PBE+U predicts that Sr4MnRe2O12 in R3m has a volume of 14.0 Å³/atom.

DFT (PBEsol) predicts that HfSi2O6 in C222 (under 3 GPa) has a volume of 16.5 Å³/atom.

DFT (PBE) predicts that Ag3V5P6 in I-43m has a volume of 18.6 Å³/atom.

In experiments on GaN (P63mc), the volume is 11.52 Å³/atom (diffraction). DFT (PBEsol) predicts that zinc-blende GaN in F-43m has a volume of 11.4 Å³/atom.

rev-vdW-DF2 predicts that TlSbPF in R3m has a volume of 23.8 Å³/atom.

DFT (PBE) predicts that Sc4In3N7 in R-3m (R-3m order with 14% unlike pairs) has a volume of 12.2 Å³/atom.

CHGNet 0.3.0 (machine-learned potential) predicts that La2FeAlO6 in P4/mmm (at 4 GPa) has a volume of 11.4 Å³/atom.

DFT (PBEsol) predicts that Ni3Cu3Sn2 in Pmm2 (uniaxial [001] strain of -1%) has a volume of 13.0 Å³/atom.